Calculated properties

r²SCAN predicts that orthorhombic Co6Ge2B (space group Amm2) has a largest local moment of 1.49 μ_B, a magnetic polarization J of 0.00 T, an unsigned degree of spin polarisation at E_F of 0.00 % and an energy advantage of parallel spin alignment over the best alternative arrangement of -11 meV per magnetic atom.
r²SCAN predicts that orthorhombic Ga3Fe10LaC (space group Fmm2) has a largest local moment of 2.98 μ_B, a magnetic polarization J of 0.00 T, an unsigned degree of spin polarisation at E_F of 0.00 % and an energy advantage of parallel spin alignment over the best alternative arrangement of -4 meV per magnetic atom.
r²SCAN gives TiFe31Pd32 (space group I4/mmm) a largest local moment of 3.29 μ_B, a magnetic polarization J of 1.42 T, an unsigned degree of spin polarisation at E_F of 59 % and an energy advantage of parallel spin alignment over the best alternative arrangement of 20 meV per magnetic atom.
r²SCAN gives orthorhombic Ba3O (space group Cmme) (remark: the magnetic order is undecided) a largest local moment of 0.13 μ_B and a magnetic polarization J of 0.02 T.
r²SCAN+rVV10 gives trigonal CuGdBr (space group P-3m1) a largest local moment of 7.14 μ_B, a magnetic polarization J of 0.00 T, an unsigned degree of spin polarisation at E_F of 0.00 % and an energy advantage of parallel spin alignment over the best alternative arrangement of -11 meV per magnetic atom.
r²SCAN predicts that triclinic Pd2F5 (space group P-1) has a largest local moment of 1.21 μ_B, a magnetic polarization J of 0.00 T and an energy advantage of parallel spin alignment over the best alternative arrangement of -95 meV per magnetic atom.
GGA-PBEsol predicts that β-pyrochlore W2CsO6 has a largest local moment of 0.20 μ_B, a magnetic polarization J of 0.08 T, an unsigned degree of spin polarisation at E_F of 91 % and an energy advantage of parallel spin alignment over the best alternative arrangement of 13 meV per magnetic atom.
r²SCAN gives monoclinic NaAg7P8O28 (space group C2) a largest local moment of 0.44 μ_B and a magnetic polarization J of 0.00 T.
r²SCAN+rVV10 predicts that monoclinic Ga15CoSi8Te8 (space group C2) has a largest local moment of 1.65 μ_B, a magnetic polarization J of 0.00 T and an energy advantage of parallel spin alignment over the best alternative arrangement of -19 meV per magnetic atom.
r²SCAN+D4 gives rhombohedral Ce2SiBr2 (space group R-3m) (remark: the magnetic order is undecided) a largest local moment of 1.02 μ_B and a magnetic polarization J of 0.00 T.
HSE gives triclinic Ni36Zn3CdO40 (space group P-1) (remark: the magnetic order is undecided) a largest local moment of 1.69 μ_B, a magnetic polarization J of 0.13 T and an energy advantage of parallel spin alignment over the best alternative arrangement of -91 meV per magnetic atom.
r²SCAN gives Cu24MnSn3W4S32 (space group I-42m) a largest local moment of 3.65 μ_B, a magnetic polarization J of 0.03 T and an energy advantage of parallel spin alignment over the best alternative arrangement of 9 meV per magnetic atom.
r²SCAN+rVV10 predicts that monoclinic Sn8MnHg7Ag16Se8S24 (space group Cm) (remark: the magnetic order is undecided) has a largest local moment of 4.19 μ_B, a magnetic polarization J of 0.04 T and an energy advantage of parallel spin alignment over the best alternative arrangement of -1 meV per magnetic atom.
HSE predicts that wolframite WNiO4 has a largest local moment of 1.72 μ_B, a magnetic polarization J of 0.00 T and an energy advantage of parallel spin alignment over the best alternative arrangement of -8 meV per magnetic atom. When it is measured, the ordered moment is 2.25 μB (single crystal, for Ni, single-crystal neutron diffraction).
r²SCAN predicts that triclinic PdCu8B8C31N32 (space group P1) (remark: the magnetic order is undecided) has a largest local moment of 1.04 μ_B, a magnetic polarization J of 0.02 T and an energy advantage of parallel spin alignment over the best alternative arrangement of 0.0 meV per magnetic atom.
r²SCAN predicts that Fe2TiAl (space group Fm-3m) has a largest local moment of 0.79 μ_B, a magnetic polarization J of 0.23 T, an unsigned degree of spin polarisation at E_F of 93 % and an energy advantage of parallel spin alignment over the best alternative arrangement of 26 meV per magnetic atom. Experiment gives Fe2TiAl (phase not stated) a saturation moment per atom of 0.0275 μB (4.2 K).
r²SCAN predicts that orthorhombic V7In8FeO32 (space group Fmm2) (remark: the magnetic order is undecided) has a largest local moment of 1.99 μ_B, a magnetic polarization J of 0.05 T and an energy advantage of parallel spin alignment over the best alternative arrangement of 0.0 meV per magnetic atom.
r²SCAN+rVV10 predicts that Ca6Al2O (space group C2/m) (remark: the magnetic order is undecided) has a largest local moment of 0.03 μ_B, a magnetic polarization J of 0.05 T and an unsigned degree of spin polarisation at E_F of 2 %.
r²SCAN predicts that tetragonal MnMg3Te4 (space group P-4m2) has a largest local moment of 4.39 μ_B, a magnetic polarization J of 0.00 T and an energy advantage of parallel spin alignment over the best alternative arrangement of -49 meV per magnetic atom.
r²SCAN+rVV10 predicts that monoclinic PdNa2F5 (space group C2/m) has a largest local moment of 0.43 μ_B, a magnetic polarization J of 0.00 T and an energy advantage of parallel spin alignment over the best alternative arrangement of -73 meV per magnetic atom.
r²SCAN+rVV10 predicts that CoCd15Sn16As24P8 (space group P1) has a largest local moment of 2.13 μ_B, a magnetic polarization J of 0.00 T and an energy advantage of parallel spin alignment over the best alternative arrangement of -5 meV per magnetic atom.
r²SCAN gives monoclinic ReCd31O16Te16 (space group C2) a largest local moment of 0.82 μ_B, a magnetic polarization J of 0.00 T, an unsigned degree of spin polarisation at E_F of 0.00 % and an energy advantage of parallel spin alignment over the best alternative arrangement of -5 meV per magnetic atom.
r²SCAN gives MnIr2Zn (space group Fm-3m) a largest local moment of 3.49 μ_B, a magnetic polarization J of 0.00 T, an unsigned degree of spin polarisation at E_F of 0.00 % and an energy advantage of parallel spin alignment over the best alternative arrangement of -126 meV per magnetic atom.
r²SCAN+U+rVV10 gives triclinic Fe8MgCa4O17 (space group P1) (remark: the magnetic order is undecided) a largest local moment of 3.96 μ_B, a magnetic polarization J of 0.33 T and an energy advantage of parallel spin alignment over the best alternative arrangement of -139 meV per magnetic atom.